How well do first-principles methods describe Li3B7O12 (P-1)?

### Volume
| source | value | notes |
|---|---|---|
| lab | 9.35 Å³/atom | diffraction |
| r2SCAN | 9.37 Å³/atom | calculated |